DFT results

BaSrNiAsO6 (F-43m), +2% uniaxial strain along [001]; PET-MAD-S 1.6 (machine-learned potential); mean atomic volume: 11.7 Å^3/atom
PtMnBiO₅ (No. 2); PBE+U; mean atomic volume: 14.2 Å^3/atom
Al₃Ni₃Zr₂Y (No. 44), -2.4% isotropic strain within the (001) plane; MACE-MPA-0 (machine-learned potential); mean atomic volume: 16.3 Å^3/atom
quartz (SiO₂) (No. 154); DFT-PBEsol; mean atomic volume: 12.9 Å^3/atom; vs lab value: volume = 12.56 Å³/atom (298 K, diffraction)
WC-type TaC (No. 187); revPBE; mean atomic volume: 11.7 Å^3/atom; vs lab value: TaC (Fm-3m): volume = 11.04 Å³/atom (diffraction)
Si₂CGe (No. 160), +1.5% isotropic strain within the (0001) plane; DFT-PBEsol; mean atomic volume: 16.4 Å^3/atom
BAl₃P₂As₂ (No. 25); SevenNet-l3i5 (machine-learned potential); mean atomic volume: 19.3 Å^3/atom
AgGaO2 (R3m); DFT-PBEsol; mean atomic volume: 11.6 Å^3/atom; vs lab value: AgGaO2 (Pna21): volume = 13.59 Å³/atom (293 K, diffraction)
CsCl-type AlFe, -1.2% isotropic strain within the (001) plane; DFT-PBE; mean atomic volume: 11.7 Å^3/atom; vs lab value: unstrained AlFe (Pm-3m): volume = 12.32 Å³/atom (diffraction)
Pd₃NiGe₄ (No. 6), +1.2% isotropic strain within the (001) plane; MACE-MPA-0 (machine-learned potential); mean atomic volume: 16.0 Å^3/atom
GaInAsSb (No. 160); PET-MAD-S 1.6 (machine-learned potential); mean atomic volume: 28.6 Å^3/atom
GaMn₂CrN (No. 123), -2% isotropic strain within the (001) plane; PET-OMat-S (machine-learned potential); mean atomic volume: 10.7 Å^3/atom
HfZr3S8 (I-42m), at 0.5 GPa; GFN1-xTB (tight binding); mean atomic volume: 20.9 Å^3/atom
AgZr₂ (No. 139); EAM (force field) (remark: doubtful: it relaxed to a cell whose proportions differ from the given one's by over 8%); mean atomic volume: 21.4 Å^3/atom; vs lab value: volume = 21.08 Å³/atom (diffraction)
Pb₂CaSrO₆ (No. 123); MACE-MPA-0 (machine-learned potential); mean atomic volume: 15.5 Å^3/atom
ordered WS₁.₅Te₀.₅ (No. 164), P3m1 site ordering, fraction of unlike pairs = 5%; DFT (LDA); mean atomic volume: 18.8 Å^3/atom